First-principles data

We ran BEEF-vdW on tetragonal Bi4Br2O6Sr [I4/mmm, #139] and found that its mean atomic volume is 21.4 A^3/atom.

We ran HSE06 on CoAl2SO8 [Cmmm] and found that its mean atomic volume is 8.3 A^3/atom.

When hexagonal PbTe [P63/mmc, #194] is calculated with WC, the mean atomic volume is 33.8 A^3/atom. In experiments on PbTe (Fm-3m), the volume is 33.36 Å³/atom (120 K, diffraction).

When rhombohedral GeLiNaO6Te [R3, #146] ((0001) biaxial strain, ε = -2%) is calculated with r2SCAN, the mean atomic volume is 11.1 A^3/atom.

When rhombohedral O3TiV [R3c, #161] is calculated with PBE+U, the mean atomic volume is 10.8 A^3/atom.

We ran optB88-vdW on orthorhombic AuPd3 [Cmmm, #65] and found that its mean atomic volume is 16.1 A^3/atom.

We ran SevenNet-0 (machine-learned potential) on rhombohedral HfO6SnZn2 [R3, #146] and found that its mean atomic volume is 11.8 A^3/atom.

We ran LDA on tetragonal O3SrZr [I4/mcm, #140] (pressurized to 12 GPa) and found that its mean atomic volume is 12.6 A^3/atom. As measured, O3SrZr (Pnma) at ambient pressure has a volume of 13.79 Å³/atom (diffraction).